Calculated properties

Cs$_{2}$PbSnCl$_{6}$ (space group P4/mmm, tetragonal) | PET-OMat-S (machine-learned potential) | volume per atom: 36.8 A^3/atom
NaI$_{3}$O$_{8}$ (space group P$\bar{4}$, tetragonal) | SevenNet-0 (machine-learned potential) | volume per atom: 17.3 A^3/atom
GaBNP (space group R3m, rhombohedral) | PET-OMAD-S+D3(BJ) (machine-learned potential) | volume per atom: 11.4 A^3/atom
Pt (space group Fm-3m) | RPBE | volume per atom: 15.9 A^3/atom; vs expt.: volume 15.09 Å³/atom (diffraction)
AlSb (space group F$\bar{4}$3m, cubic) | PET-OMAD-S (machine-learned potential) | volume per atom: 29.1 A^3/atom; vs expt.: volume 28.86 Å³/atom (diffraction)
Si$_{3}$Ge (space group P$\bar{4}$m2, tetragonal) | GFN1-xTB (tight binding) | volume per atom: 22.6 A^3/atom
B2 YCu | PBEsol | volume per atom: 20.1 A^3/atom
Ga3Al3As3Bi2Sb (space group Cm) | PET-OMat-S (machine-learned potential) | volume per atom: 27.7 A^3/atom